Computed values

CuNi2I6 (copper nickel iodide) [C2/m], sheet, 1-layer
functional: HSEsol
remark: not the ground state
maximum local spin moment: 1.457 μB

InAlTe3 [Cm], sheet, 2 layers
functional: DFT-LDA
vacuum work function: 5.25 eV

tetragonal Mn3Ga, neutral V_Ga, cell size N_atoms = 32
functional: DFT (PBEsol)
density of states within about 0.4 eV of the Fermi energy: 0.918 states/eV per atom
DOS spin polarization near E_F: -41.80 %
total magnetic moment per cell: 14.79 μB
maximum local spin moment: 2.672 μB

ordered In0.4Ga0.2Al0.4P [R3m]
functional: r2SCAN meta-GGA
volume per atom: 22.5 Å³ per atom

Pb4Ga2NbVO12 [I4/mmm]
functional: DFT (PBEsol)
heat of formation: -1.83 eV atom⁻¹

ordered Cd0.5Zn0.5O(11-20) surface [P3m1], slab thickness = 10.1 Å
functional: DFT (PBE)
remark: doubtful: it includes the strain energy of another functional's geometry
surface energy per unit area: 0.60 J/m2

YSc2In3N6 [C2/m], (100) surface, 7.0 Å film
functional: r2SCAN meta-GGA
average nearest-neighbour interatomic distance: 2.267 angstrom
slab thickness d between the centres of the outermost atoms: 4.750 angstrom
shortest interatomic distance: 2.171 angstrom

ordered AlSe0.5S0.5 [P-6m2], P_Se, 1-in-18 replacement
functional: PBE+D3
total magnetic moment per cell: 1 μB
maximum local spin moment: 0.140 μB

ordered GeSe0.25S0.75 [R3m]
functional: GLLB-SC
electron effective mass m*: 0.32 m_e

Zn6SeS2Te3 [P31m]
functional: r²SCAN+D4
remark: doubtful: it includes the strain energy of another functional's geometry
heat of formation: -0.68 eV atom⁻¹

ordered W0.5Mo0.5Te2 [Pm], sheet, 1-layer
functional: PET-MAD-S 1.6 (machine-learned potential)
remark: doubtful: it includes the strain energy of another functional's geometry
heat of formation: -0.18 eV atom⁻¹

silicon phosphide, neutral Si_P (site 3 of 3) in a sheet, P-rich environment, 36 atoms per supercell
functional: DFT (PBEsol)
defect formation energy: 2.10 eV

magnesite (MgCO3) [R-3c], neutral O vacancy, 40-atom cell
functional: r2SCAN meta-GGA
avg. 1NN radial relaxation around the defect (+ outward, − inward): -0.168 angstrom
maximum change in position of a host atom: 0.168 angstrom

ordered Hf0.5Ti0.5O2 [Pc]
functional: DFT (PBE)
volume per atom: 11.1 Å³ per atom

IrCu2Al3 [Cmmm], (010) surface, 12.5 Å film
functional: DFT (PBEsol)
surface energy per unit area: 1.38 J/m2

CuPt-type In0.5Ga0.5As, Sn_Ga, 1-in-7 replacement
functional: DFT (PBEsol)
ΔE_sub: 0.87 eV

monoclinic HfO2 [P21/c], (010) surface, 10.3 Å film
functional: DFT-LDA
CBM depth below vacuum: 2.04 eV
experimental value: HfO2 (phase not stated): electron affinity 2.5 eV

zinc-blende ZnSe [F-43m]
functional: PET-OMat-S+D3(BJ) (machine-learned potential)
volume per atom: 22.7 Å³ per atom
experimental value: volume 22.55 Å³/atom (diffraction)

HfSn2S5Se [P3m1], Sb_Se, 1-in-4 replacement
functional: DFT (PBE)
remark: doubtful
total magnetic moment per cell: 0.151 μB
maximum local spin moment: 0.024 μB

intermetallic RuCuAl4 [R-3m]
functional: DFT (PBEsol)
lattice parameter a: 4.083 angstrom
lattice parameter c: 20.28 angstrom
ρ: 4.636 g/cm3
average nearest-neighbour interatomic distance: 2.502 angstrom
shortest interatomic distance: 2.499 angstrom

Li2TaNbO6 [R3], Mo substituting for Nb, 1 in 4
functional: DFT (PBEsol)
remark: doubtful
maximum local spin moment: 0.679 μB

Ge3STe2(0 1 0) surface [Cm], slab thickness = 6.1 Å
functional: HSE06@PBE
theoretical E_gap: 0.81 eV

Ge7C [P3m1], Ga substituting for Ge (site 5 of 7), 14.3% Ga
functional: DFT (PBEsol)
density of states within about 0.4 eV of the Fermi energy: 0.204 states/eV per atom

ordered W0.25Mo0.75SeTe [P3m1], Bi_Te (site 1 of 4), 1-in-16 replacement
functional: rev-vdW-DF2
lattice parameter a: 3.419 angstrom
lattice parameter c: 27.03 angstrom
average distance from the dopant site to its 3 nearest neighbors: 2.888 angstrom
relative change in volume per atom: -0.178 %